DFT results

Formula & Space group & System & Method & Remark & Result & expt. \\
\hline
tetragonal Mo2Co2Ni & I4/mmm & +0.75% biaxial strain in the (110) plane & CHGNet 0.3.0 (machine-learned potential) & - & volume 12.8 Å³ per atom & - \\
ScAl3B2N6 & P3m1 & - & LAK & doubtful: the result may have an error that comes from the set-up or the analysis & electron effective mass 1.74 electron masses & - \\
L10 FePt & P4/mmm & - & DFT-PBEsol & - & volume 13.4 Å³ per atom & volume 13.70 Å³/atom (diffraction) \\
perovskite rubidium manganese fluoride & - & - & DFT (LDA) & not the ground state & magnetic moment 1.00 μB per atom & - \\
trigonal RhCo & P3m1 & P3m1 order with 38% unlike pairs & MACE-MPA-0 (machine-learned potential) & - & formation energy 0.07 eV per atom & - \\
monoclinic CdZn2SSe2 & Cm & +1% uniaxial strain along [100], other dimensions held & DFT-PBE & - & energy relative to the unstrained cell 0.645 meV/atom; uniaxial stress, positive in tension 0.990 GPa & - \\
cubic ordered Zn0.25Cd0.75O & P-43m & - & DFT-r2SCAN & - & volume 15.2 Å³ per atom & - \\
rhombohedral GeBiSbTe4 & R-3m & at 4 GPa & r2SCANh & - & theoretical band gap 0.38 eV & GeBiSbTe4 (trigonal, R-3m) at ambient pressure: band gap 0.2 eV \\
monoclinic Sr2ZrCAs4 & C2/m & - & DFT-PBE & - & mean distance from the As site to its 2 nearest neighbours 2.657 Å & - \\
Ge4S7Se & P3m1 & - & PET-MAD-S 1.6+D3(BJ) (machine-learned potential) & without LO-TO splitting & highest zone-center phonon 417 cm⁻¹ & - \\
hexagonal GaSc5N6 & P-6m2 & +3% uniaxial strain along [0001], other dimensions held & PET-OMat-S (machine-learned potential) & - & energy relative to the unstrained cell 9.704 meV/atom; uniaxial stress, positive in tension 7.372 GPa & - \\
rhombohedral NaLiTaNbO6 & R3 & - & DFT-PBEsol & - & volume 11.3 Å³ per atom & - \\
hexagonal BeSc2P2Te & P-6m2 & - & DFT-PBEsol & - & formation energy -0.77 eV per atom & - \\
AlGe2TaO6 & Fm-3m & - & DFT-PBE & - & volume 11.6 Å³ per atom & - \\
monoclinic ZrSi5N8 & Pm & -1.5% biaxial strain in the (010) plane & DFT-PBE & - & energy relative to the unstrained cell 7.699 meV/atom; mean in-plane stress, positive in tension -6.940 GPa & - \\
Sr2Mn2O5 & Pbam & spins ferromagnetic & WC & - & theoretical band gap 0.00 eV & - \\
PdFe3 & Cmmm & - & PW91 & - & magnetic moment 2.07 μB per atom & - \\
tetragonal In2GaAlAs4 & P-4m2 & on the lattice of In2GaAlSb4 & B3PW91 & - & theoretical band gap 0.00 eV & - \\
orthorhombic InGa2N3 & C222 & - & DFT-r2SCAN & - & formation energy -0.41 eV per atom & - \\
RhCuAl2 & Fm-3m & +1.12% shear strain between [001] and [110] & AM05 & - & density of states within about 0.2 eV of the Fermi level 0.351 states/eV per atom; mean Fermi velocity 8.476 10⁵ m/s; energy relative to the unstrained cell 0.509 meV/atom; shear stress 1.175 GPa & - \\
hexagonal Ta2Fe3Ga & P63/mmc & - & WC & - & density of states within about 0.4 eV of the Fermi level 0.855 states/eV per atom; spin polarisation near the Fermi level 12.97 %; largest spin moment on one atom 1.574 μB & - \\
orthorhombic IrMoO5 & Amm2 & -0.8% biaxial strain in the (001) plane & DFT-r2SCAN & - & density of states within about 0.2 eV of the Fermi level 0.236 states/eV per atom; energy relative to the unstrained cell 3.249 meV/atom; mean in-plane stress, positive in tension -4.750 GPa & - \\
tetragonal Fe3Co2Mn & P4/mmm & - & DFT-PBE & - & volume 11.4 Å³ per atom & - \\
rock-salt SnP & Fm-3m & -3% uniaxial strain along [001] & MACE-MPA-0 (machine-learned potential) & - & lowest optical phonon at the zone centre (negative if imaginary) 96.47 cm⁻¹ & - \\
rhombohedral InGaO3 & R-3 & - & DFT (LDA) & - & electron effective mass 0.16 electron masses & - \\
orthorhombic ordered W0.5Mo0.5S2 & Pmma & at 4 GPa & r2SCAN+rVV10 & - & hole mass (harmonic mean over directions) 0.598 m_e & - \\
tetragonal KBiHf2O6 & I-42m & - & MACE-MPA-0 (machine-learned potential) & without LO-TO splitting & highest zone-center phonon 748 cm⁻¹ & - \\
wurtzite BAs & P63mc & - & DFT-r2SCAN & - & lowest optical phonon at the zone centre (negative if imaginary) 138.6 cm⁻¹ & - \\
indium nitride & - & - & PBE+D3(BJ) & - & volume 15.8 Å³ per atom & volume 15.39 Å³/atom (diffraction) \\
rhombohedral CaLa2HfZn4 & R-3m & - & DFT-PBEsol & - & lattice constant a 5.028 Å; lattice constant c 24.79 Å; density 6.958 g/cm³; mean distance to the nearest neighbour 2.972 Å; shortest distance from Ca to its first shell of neighbours 3.168 Å; longest distance from Ca to its first shell of neighbours 3.556 Å & - \\
monoclinic PtCoNi2Si4 & Pm & - & DFT-PBEsol & - & density 8.039 g/cm³; mean distance to the nearest neighbour 2.288 Å; lattice constant a 5.194 Å; lattice constant b 3.364 Å; lattice constant c 5.720 Å; β of the conventional cell 90.33 ° & - \\
trigonal ordered Ga0.5Al0.5N & P3m1 & -1.5% biaxial strain in the (0001) plane & B3LYP & - & theoretical smallest direct gap 4.581 eV & - \\